Calculated properties

DFT (r2SCAN) run on monoclinic Gd-Pa-Pt compound GdPaPt2 (space group P21/m) (remark: the magnetic order is undecided) finished: highest magnetic moment on any atom = 7.06 μB, volume magnetization μ0M = 0.00 T, FM stabilisation energy against the most favourable competing order = -2 meV per magnetic atom
DFT (PBE) run on hexagonal Dy-Mg compound DyMg3 (space group P63/mmc) finished: V/N = 25.0 A^3/atom [measured: DyMg3 (Fm-3m): volume 23.99 Å³/atom (diffraction)]